Simulation summary

Cs2SnSiO4 [P-3m1]
functional: DFT (r2SCAN)
calculated bandgap: 0.0 eV

SiCO4 [C222_1], at p = 15 GPa
functional: PBE0@PBE
calculated bandgap: 9.7 eV

orthorhombic GeS [Pnma]
functional: MS2
calculated bandgap: 1.2 eV
observed: band gap 1.59 eV (single crystal, room-temperature absorption)

Ga6PAs5 [P3m1], +2.4% biaxial strain in (10-10), no Poisson relaxation
functional: DFT-PBEsol
remark: doubtful: the gap is so narrow that the bands may be crossed or inverted
calculated bandgap: 0.1 eV

OsPAs [Pmn2_1]
functional: DFT-PBEsol
calculated bandgap: 0.7 eV

InAl2Sb3 [P3m1]
functional: optB86b-vdW
calculated bandgap: 0.5 eV

Cd4HfSnO8 [P2/m]
functional: PBE0@PBE
calculated bandgap: 3.1 eV

layered perovskite K2MnF4
functional: DFT-PBE
remark: doubtful
calculated bandgap: 2.3 eV

InScO3 [P63/mmc]
functional: hybrid DFT (HSE06)
calculated bandgap: 4.0 eV

Al4HfTiO10 [Amm2], +2.4% (001) biaxial strain
functional: HSE03
calculated bandgap: 4.4 eV

MgO [Fm-3m]
functional: hybrid DFT (HSE06)
calculated bandgap: 6.5 eV
observed: band gap 7.8 eV (rock-salt, approximate)

Rb2LiBiCl6 [P4/mmm]
functional: HSE06@PBE
calculated bandgap: 2.2 eV

ZrTi3Si3Ge [Pm], -0.75% biaxial strain in the (010) plane
functional: DFT (r2SCAN)
calculated bandgap: 0.0 eV

Y2ScAlN4 [Pmm2]
functional: DFT (LDA)
calculated bandgap: 0.7 eV

Cs2LiInCl6 [P4/mmm], +0.8% (001) biaxial strain
functional: DFT-PBEsol
calculated bandgap: 1.0 eV

Ta3CrC2 [P6_3/mmc]
functional: DFT-PBE
calculated bandgap: 0.0 eV

CoPd3GeSi3 [Pm]
functional: revPBE
calculated bandgap: 0.0 eV

Ti4CN3 [Pm-3m], at p = 10 GPa
functional: BLYP
calculated bandgap: 0.0 eV

ReTiS2Se2 [P3m1]
functional: rev-vdW-DF2
calculated bandgap: 0.0 eV

CSi9 [I-4]
functional: GFN1-xTB (tight binding)
calculated bandgap: 0.9 eV

cubic SrZrO3, at p = 2.5 GPa
functional: DFT-PBE
calculated bandgap: 3.4 eV

zinc-blende AlP [F-43m], +2.25% biaxial strain in the (001) plane, other dimensions held
functional: GW (G0W0@PBEsol)
calculated bandgap: 2.2 eV
observed: unstrained AlP (cubic, F-43m): band gap 2.42 eV

Cu2GaAlO4 [P-3m1], +1.2% (10-10) biaxial strain
functional: optB86b-vdW
calculated bandgap: 1.3 eV
observed: unstrained CuAl0.5Ga0.5O2 (alloy, R-3m): band gap 2.84 eV (optical absorption)

PtNi2Al3 [Fmm2], under uniaxial strain of +2.4% in the [100] direction
functional: DFT (r2SCAN)
calculated bandgap: 0.0 eV

Ag3Cu3GaSb [R3m]
functional: DFT-PBEsol
calculated bandgap: 0.0 eV

FeVO4 [Cmcm]
functional: DFT (r2SCAN)
calculated bandgap: 0.9 eV
observed: FeVO4 (phase I, P-1): band gap 2.1 eV

Pb3SeTe2 [P-3m1], at p = 1 GPa
functional: DFT (LDA)
calculated bandgap: 0.5 eV

willemite-II Si3N4
functional: HSE03
calculated bandgap: 5.3 eV
observed: Si3N4 (amorphous): band gap 5.0 eV (298 K)

RhBi2 [P2_1/c]
functional: DFT (LDA)
calculated bandgap: 0.0 eV
observed: RhBi2 (phase not stated): band gap 0 eV (a metal, no gap)

TiZrO4 [Cmmm]
functional: PBEsol0
calculated bandgap: 4.4 eV
observed: TiZrO4 (alloy, Pbcn): band gap 3.65 eV (diffuse reflectance at room temperature)

MnFeTe2, 2D form, uniaxially strained in-plane by +1%, normal to a shortest lattice vector
functional: DFT-PBE
calculated bandgap: 0.0 eV

PbSi2Ge3 [Cm], keeping the SnSi2Ge3 lattice
functional: DFT-PBE
calculated bandgap: 0.0 eV